CoFeGa₂Hf₂Ir₂ [No. 115]
functional: HSE06
remark: without LO-TO splitting
highest zone-center phonon: 233 cm⁻¹

C₂₈H₁₈N₂O₂ [No. 14], pressure: 4.5 GPa
functional: MACE-MPA-0+D3(BJ) (machine-learned potential)
remark: doubtful: it relaxed to a cell whose proportions differ from the given one's by over 8%; without LO-TO splitting
highest zone-center phonon: 3283 cm⁻¹
measured: C28H18N2O2 (P21/c) at ambient pressure: highest zone-centre phonon 3376 cm⁻¹ (powder, infrared absorption in KBr)

Ge₈TaV₃ [No. 71]
functional: PET-OMat-S (machine-learned potential)
remark: without LO-TO splitting
highest zone-center phonon: 254 cm⁻¹

Mg3La2LuN3O3 [C2/m]
functional: SevenNet-0 (machine-learned potential)
remark: without LO-TO splitting
highest zone-center phonon: 552 cm⁻¹

CoIn₃Ni₂ [No. 164]
functional: PET-OMat-S (machine-learned potential)
remark: without LO-TO splitting
highest zone-center phonon: 180 cm⁻¹

MoO₆W [No. 123]
functional: PET-OMAD-S (machine-learned potential)
remark: without LO-TO splitting
highest zone-center phonon: 934 cm⁻¹

Au₄Ga₃La [No. 123]
functional: HSE06
remark: without LO-TO splitting
highest zone-center phonon: 224 cm⁻¹

wurtzite ZnS [P63mc], +3% biaxial strain in the (11-20) plane
functional: AM05
remark: without LO-TO splitting
highest zone-center phonon: 309 cm⁻¹
measured: unstrained ZnS (F-43m): highest zone-centre phonon 277 cm⁻¹ (Raman scattering at room temperature)